Calculated properties

HSE run on CsKSn2O3 (R32) finished: calculated smallest direct gap = 1.84 eV
HSE run on Y2Cr2O7 (No. 227) finished: calculated smallest direct gap = 2.22 eV
r²SCAN run on TlBaLaCuO5 (P21) finished: calculated smallest direct gap = 1.01 eV
HSE run on CsC2N3 (No. 146) finished: calculated smallest direct gap = 3.48 eV
HSE run on ordered ZrBr0.5Cl2.5 (No. 38) finished: calculated smallest direct gap = 1.18 eV
HSE run on (C3H3N3)2(I2) (P-1) finished: calculated smallest direct gap = 3.38 eV
HSE run on Na3VS4 (I-43m) finished: calculated smallest direct gap = 1.98 eV; vs experimental value: Na3VS4 (P-421c): optical gap 2.1 eV (roughly, at an unstated temperature, by diffuse reflectance, on a powder)
r²SCAN run on TlSr2O3Cl (No. 187) finished: calculated smallest direct gap = 2.63 eV
HSE run on Ag3TeO3 (No. 148) finished: calculated smallest direct gap = 3.39 eV
r²SCAN run on KFeS2 (No. 14) finished: calculated smallest direct gap = 1.48 eV
HSE run on β-TaON (No. 14) finished: calculated smallest direct gap = 3.36 eV; vs experimental value: smallest direct gap 2.67 eV (powder, optical)
r2SCANh run on chalcopyrite CuAlS2 finished: calculated smallest direct gap = 3.01 eV, density = 3.49 g cm⁻³, decomposition energy (negative if stable) = -93 meV per atom; vs experimental value: band gap 3.49 eV (chalcopyrite), density 3.45 g/cm³